CrLa₂O₆ (space group Ccce) / DFT (r2SCAN) / V/N 14.6 Å³ per atom; vs experiment: CrLa2O6 (C2/c): volume = 14.26 Å³/atom (diffraction)
Cr₂AgLiS₄ (space group Cm) / DFT (r2SCAN) / formation energy from the elements -0.96 eV per atom
Co₃NaF₈ (space group P1̄) / r2SCAN+U / computed band gap 0.64 eV
manganous chloride (MnCl₂) (space group Pn3̄m) / r2SCAN+U+rVV10 / V/N 26.7 Å³ per atom
Fe₃Co₂Cs₃O₁₀ (space group C2) / r2SCAN linear response, mean field / mean-field T_N from linear-response exchange constants 2254 K
GdScTa2B6 (space group Pmc21) / DFT (r2SCAN) / bulk elastic modulus 210 GPa
PbGeF₆ (space group R3̄) / hybrid DFT (HSE06) / net magnetization 0.00 μB per atom
V2O2(OH)3 (space group Cm) / DFT (r2SCAN) / formation energy from the elements -1.94 eV per atom
cryolite-type DyNa₃Cl₆ (space group P2₁/c) / DFT-PBE / formation energy from the elements -2.05 eV per atom
IrEu₂LiO₆ (space group P2₁/c) / DFT-PBE / V/N 12.1 Å³ per atom; vs experiment: volume = 11.73 Å³/atom (diffraction)
lithium cobalt vanadium oxide (LiCoVO₄) (space group Imma) / r2SCAN+U+rVV10 / maximum local magnetic moment 2.59 μB / magnetic polarization J 0.00 T / energy by which FM order is favored over the best competing order -5 meV per magnetic atom
B20 manganese silicide, no spin / DFT (r2SCAN) / V/N 11.1 Å³ per atom; vs experiment: MnSi (P213): volume = 11.84 Å³/atom (diffraction)